{"formula": "chalcopyrite AlCuS₂", "case": "carriers: electrons", "xc": "a model fitted to full electron-phonon transport (PBEsol, on bands fitted to HSE06's)", "best power factor with electrons, as a mean over directions, by a model fitted to full matrix elements [μW/(cm K²)]": 16}
{"formula": "monoclinic Si₆IBr", "sg": "P2/m, #10", "xc": "r²SCAN+D4", "density-of-states mass of the electrons [mₑ]": 2.00, "electrons' least distance to the next band, among the states near their edge [eV]": 0.03, "electron mass in the lightest direction [mₑ]": 0.17, "electron mass in the heaviest direction [mₑ]": 34.38, "electrons' distance to the next band at their edge [eV]": 0.65, "density-of-states mass of the holes [mₑ]": 0.80}
{"formula": "monoclinic WZnMgN₃", "sg": "Cc, #9", "xc": "r2SCAN", "volume [Å³ per atom]": 13}
{"formula": "Heusler InPd₂Mg", "xc": "r2SCAN", "phonon-limited resistivity at 300 K along the best direction in r2SCAN [μΩ cm]": 6.18, "ratio of the highest to the lowest resistivity by direction in r2SCAN": 1, "phonon-limited resistivity at 77 K by Ziman's formula in r2SCAN [μΩ cm]": 1.27, "rise of the phonon-limited resistivity with temperature at 300 K in r2SCAN [% per K]": 0.35, "Drude lifetime of the electrons at 300 K [fs]": 12.4, "plasma energy in r2SCAN [eV]": 8.00}
{"formula": "orthorhombic PdO₂", "sg": "Pnnm, #58", "case": "temperature: 300", "xc": "PBEsol", "share of the heat-carrying phonons' scattering that is by four-phonon collisions at 300 K by the Boltzmann equation in PBEsol [%]": 3, "free path beyond which half of the heat is carried at 300 K by the Boltzmann equation in PBEsol [nm]": 112.8}
{"formula": "orthorhombic TaSm₃O₇", "sg": "Amm2, #38", "xc": "PBEsol", "remark": "4f moments left out", "net moment [μB per atom]": 0.0}
{"formula": "NaCl-type YbSe", "xc": "PBEsol, at 300 K with vibrations", "volume at 300 K with vibrations by PBEsol [Å³ per atom]": 23.83, "lab value": "volume 26.09 Å³/atom (diffraction)"}
{"formula": "rhombohedral RbCON", "sg": "R-3c, #167", "xc": "r2SCAN", "density [g/cm³]": 3.27, "cohesive energy [eV/atom]": 5.11}
{"formula": "trigonal Rh₂TaB₂", "sg": "P3₁, #144", "xc": "r²SCAN, from the Fermi surface", "mean plasma frequency [eV]": 1.76}
{"formula": "monoclinic V₂SrTl₄O₈", "sg": "C2, #5", "xc": "r²SCAN+rVV10", "calculated least direct gap [eV]": 2.88}
{"formula": "trigonal SrO₂H₂", "sg": "P-3m1, #164", "xc": "the Bethe-Salpeter equation (on r²SCAN's bands)", "binding energy of the lowest singlet exciton by the Bethe-Salpeter equation [eV]": 0.978, "height of the first bright exciton above the lowest singlet [meV]": 0.000, "separation of the lowest singlet from the first that isn't dark [meV]": 0.000, "total oscillator strength of the first bright exciton [per nm³]": 4.39, "best-polarised oscillator strength of the first bright exciton [per nm³]": 6.6, "height of the lowest singlet exciton above the lowest triplet [meV]": 201.2}
{"formula": "SrZrN2", "sg": "R-3m", "xc": "r²SCAN+rVV10", "static permittivity": 136}
{"formula": "orthorhombic HfZnSe₃", "sg": "Cmc2₁, #36", "xc": "a calculation of effective masses (r²SCAN on HSE06+D3's structure, without spin-orbit coupling)", "hole mass in the lightest direction [mₑ]": 0.60, "hole mass in the heaviest direction [mₑ]": 1.38, "holes' distance to the next band at their edge [eV]": 0.01, "electrons' least distance to the next band, among the states near their edge [eV]": 0.19, "holes' least distance to the next band, among the states near their edge [eV]": 0.00, "distance from the electrons' edge to the other spin's [eV]": 0.00}
{"formula": "orthorhombic ZnRh₃Ta₃Sb₂", "sg": "Imm2, #44", "xc": "HSE06", "calculated band gap [eV]": 1.2}
{"formula": "Sr2HgO2I2", "sg": "C2/m", "xc": "G0W0 with spin-orbit coupling", "calculated band gap [eV]": 4.7}
{"formula": "tetragonal Ga₄In₂CdHgAc₂", "sg": "P-4m2, #115", "xc": "r2SCAN", "calculated band gap [eV]": 0.0}